compound	symmetry	system	method	remark	result	expt.
tetragonal zinc indium sulfide (ZnIn₂S₄)	I4̄	-	AMSET (on r2SCAN's bands)	-	electron mobility in the photodiode 160.2 cm²/Vs; photodiode hole mobility μh 14.4 cm²/Vs	-
tetragonal Mg1 Ni4 P3	P4/mmm	-	isotropic Eliashberg theory in r2SCAN	-	r2SCAN superconducting transition temperature from isotropic Eliashberg theory including any spin-orbit correction 0.3 K	-
Cu5S2Cl3	Cm	-	r2SCAN, from the optical spectrum	-	ωp,intra 2.16 eV	-
cubic Ba1 O4 Pt3	Pm3̄n	-	r2SCAN, intrinsic part, bands filled at 300 K	-	intrinsic spin Hall conductivity calculated with r²SCAN 62 ħ/e S/cm; unconventional spin Hall conductivity (r²SCAN, spin polarisation along the spin flow) 0 ħ/e S/cm	-
2H-LiNbSe2	P63/mmc	-	HSE06 with spin-orbit coupling where it matters, at 300 K	-	m*_DOS,e (HSE06) 1.73 m0	-
orthorhombic O1 Sb1 Se2 Sm1	Pnma	-	HSE06+D3	-	average volume per atom 22.1 Å³ per atom	-
TiTaMo	C2/m	-	r²SCAN	-	G-modulus 73 GPa; modulus of elasticity in tension 195 GPa	-
tetragonal C4 La2 Mg1	P4/mbm	-	r²SCAN	-	ΔHf -0.17 eV/atom	-
monoclinic Hg1 Mg1 Sb2	P2₁/c	(001) slab	r²SCAN	-	IP 4.67 eV	-
tetragonal Ba1 N2 Zr1	P4/nmm	temperature: 300, bands: hse06, carriers: electrons, doping: 19	phonons at Γ and the response to a field (r2SCAN)	-	DC dielectric constant specified in the AMSET settings 30.0; effective POP energy 41 meV	-
orthorhombic Al4 N4 O1 Zn1	Cmc2₁	-	Boltzmann equation in r2SCAN	-	fractional contribution of intermode tunnelling to κph at T = 300 K from the phonon Boltzmann equation in r2SCAN 1.00 %; κL anisotropy (max/min) at 300 K from the r²SCAN phonon BTE 2.45; smallest principal value of the lattice thermal conductivity tensor at 300 K from the Boltzmann transport equation with r²SCAN 23.33 W/m·K; average phonon broadening relative to mode frequency at 300 K from the BTE with the r2SCAN functional 0.40 %; κl,avg (300 K, phonon BTE, r2SCAN) 45.41 W/m·K; phonon thermal conductivity for 20 nm grains at 300 K calculated with r2SCAN 12.2 W/m·K	-
trigonal Al1 F6 Sc1	P312	temperature: 300	HSE06	-	lattice thermal conductivity along the c axis at 300 K (BTE, HSE06) 15.67 W/m·K	-
MgZn2As2	P-3m1	temperature: 600, bands: hse06, carriers: electrons, doping: 19	r2SCAN's bands fitted to HSE06's (with spin-orbit coupling)	-	energy gap Eg of the band structure used, at the HSE06+SOC level 0.58 eV	-
orthorhombic Co5 Ge5 Li3 Sc1 Ti1 V3	Imm2	-	r2SCAN+rVV10	-	ΔHf -0.32 eV/atom	-
AlGe2As	Pmm2	(100) surface	r²SCAN	may be polar	surface energy per unit area 1.04 J/m2	-
Y3GaN	Pm-3m	-	anisotropic Eliashberg theory in r2SCAN	-	r2SCAN superconducting critical temperature from the anisotropic Eliashberg equations with any spin–orbit coupling (SOC) correction applied 0.0 K	-
hexagonal silicon carbide (SiC)	P6₃	-	GW (G0W0 from r2SCAN)	-	calculated E_gap 3.72 eV	SiC (6H, P63mc): band gap = 2.9 eV
β-arsenic telluride	-	-	r2SCAN+D4	-	average volume per atom 28.5 Å³ per atom	As2Te3 (C2/m): volume = 28.25 Å³/atom (diffraction)
tetragonal Ag3 Mg4	I4/mmm	-	r²SCAN	-	K0 63 GPa	-
NbOF3	P212121	-	r²SCAN	-	average volume per atom 13.3 Å³ per atom	-
cubic germanium telluride (GeTe)	P2₁3	-	r2SCAN+rVV10	-	magnetic moment 0.00 μB per atom	-
rhombohedral Ca3 N8 Ta4	R3̄m	-	r²SCAN	-	reflectance difference between polarizations at 555 nm 1 points	-
monoclinic Hf1 O4 V1	P2₁/c	-	r2SCAN+U	-	calculated E_gap 0.65 eV	-
Cs4Fe3AuAl3H18	P-1	-	r2SCAN+rVV10	-	density 3.70 g/cm^3; energy above the convex hull of competing phases 23 meV atom⁻¹; cohesive energy (E_coh) 2.81 eV/atom	-
cubic tin nitride (Sn₃N₄)	Fd3̄m	-	a learned potential, quasi-harmonic to first order, on a structure that the potential relaxed and DFT didn't	-	orientationally averaged coefficient of linear thermal expansion α at 300 K from a machine-learned interatomic potential 4.7 ppm/K; mean linear thermal expansion coefficient from 300 to 1000 K predicted by a machine-learning potential 6.1 ppm/K; Grüneisen parameter γ at 300 K (MLIP) 1.15; constant-volume temperature derivative of pressure at 300 K from a machine-learned force field 2.67 MPa/K; MLIP-predicted coefficient of thermal expansion αa at 300 K 4.7 ppm/K; MLIP-predicted axial thermal expansion coefficient αb at 300 K 4.7 ppm/K	-
rhombohedral Ag1 Cs1 Te1	R3m	-	r2SCAN+rVV10	-	density 5.25 g/cm^3; cohesive energy (E_coh) 2.83 eV/atom	-
trigonal Al4 Be6 C11 N4 Si8	P3m1	-	r2SCAN+rVV10	-	magnetic moment 0.00 μB per atom	-
BaZn3O4	Cmcm	-	r²SCAN	-	average volume per atom 12.8 Å³ per atom	-
orthorhombic Cs1 Hf1 N3 O1 Rb1 Ta1	Pbca	temperature: 300	Boltzmann equation in PET-MAD, on a structure that the potential relaxed and DFT didn't	-	off-diagonal fraction κOD/κL at 300 K (phonon Boltzmann transport, MLFF) 48.64 %; four-phonon scattering fraction for heat-carrying phonons at 300 K (BTE, MLIP) 22.9 %; phonon mean free path at 50% cumulative lattice thermal conductivity at 300 K (BTE, machine-learning potential) 2.8 nm; κph(300 K) along a from Boltzmann transport with a machine-learned force field 1.13 W/m·K; κ_lat along the b axis at 300 K from the phonon Boltzmann equation with a machine-learned potential 1.11 W/m·K; MLIP-based BTE lattice thermal conductivity along c at 300 K 1.13 W/m·K	-
NaHg8	P6/mmm	-	r²SCAN	-	magnetic moment 0.00 μB per atom	-
Li6Cd5SnSb4	I-4	gap: HSE06, wavelength: 365, period: 100, width: 30, height: 150	r2SCAN with the gap of HSE06, with independent particles	-	real part of the film's complex refractive index at 365 nm 3.91; Im(ñ) of the film at 365 nm 2.51	-
orthorhombic Cu1 Lu1 O3	Pnma	-	r2SCAN+U	-	calculated Eg^dir 0.61 eV	-